Ta2Se8I in I422, no. 97, -0.8% biaxial strain in the (001) plane by PET-OMat-S (machine-learned potential) -> average volume per atom 28 Å³/atom
Mg2CdZnO4 in Pm, no. 6 by HSE06@PBE -> calculated bandgap energy 2.8 eV
Al2AsSb in R3m, no. 160 by r2SCAN -> electron effective mass 0.13 m₀
Ti4TaC2N3 in R3m by r2SCAN -> electronic density of states near the Fermi level (within about 0.2 eV) 0.369 states/eV per atom
In3AlO6 in R3, no. 146, -0.8% biaxial strain in the (0001) plane by PBE -> average volume per atom 12 Å³/atom
8H-SiC in P63mc, +0.8% biaxial strain in the (10-10) plane by EDIP (force field) -> strain energy 2.010 meV atom⁻¹, direction-averaged in-plane stress σip (positive for tension) 3.840 GPa
LaNiO3 in Pm-3m by MACE-MPA-0 (machine-learned potential) -> average volume per atom 12 Å³/atom [measured: LaNiO3 (R-3c): volume = 11.25 Å³/atom (diffraction)]
MgGa2P2 in P63/mmc, no. 194 by PBE -> D_calc 3.806 g/cm^3, nearest-neighbor distance averaged over all atoms 2.492 angstrom, a-axis length 3.768 angstrom, length of lattice vector c 16.02 angstrom, Mg-site bond length averaged over the 6 nearest neighbours 2.750 angstrom
barium metatitanate (BaTiO3) in Amm2, no. 38 by PBE -> calculated lowest direct bandgap 2.581 eV [measured: BaTiO3 (P4mm): smallest direct gap = 3.05 eV (298 K, optical absorption)]
lutetium orthotantalate (LuTaO4) in P-4m2, no. 115, at 3 GPa by PET-MAD-S 1.6 (machine-learned potential) -> average volume per atom 11 Å³/atom [measured: LuTaO4 (P2/c) at ambient pressure: volume = 11.92 Å³/atom (diffraction)]
AlLuTa2O8 in P2, no. 3 by SCAN -> average volume per atom 11 Å³/atom
YbMn2Sb2 in P-3m1, no. 164 by r2SCAN (remark: doubtful: it includes the strain energy of another functional's geometry) -> formation energy per atom -0.6 eV per atom